How well do first-principles methods describe VPO5 (P42/mbc)?

Lattice constant c
- calculated, DFT-r2SCAN: 8.649 Å
- lab: 8.608 Å (powder X-ray diffraction)

Lattice constant a
- calculated, DFT-r2SCAN: 9.093 Å
- lab: 9.055 Å (powder X-ray diffraction)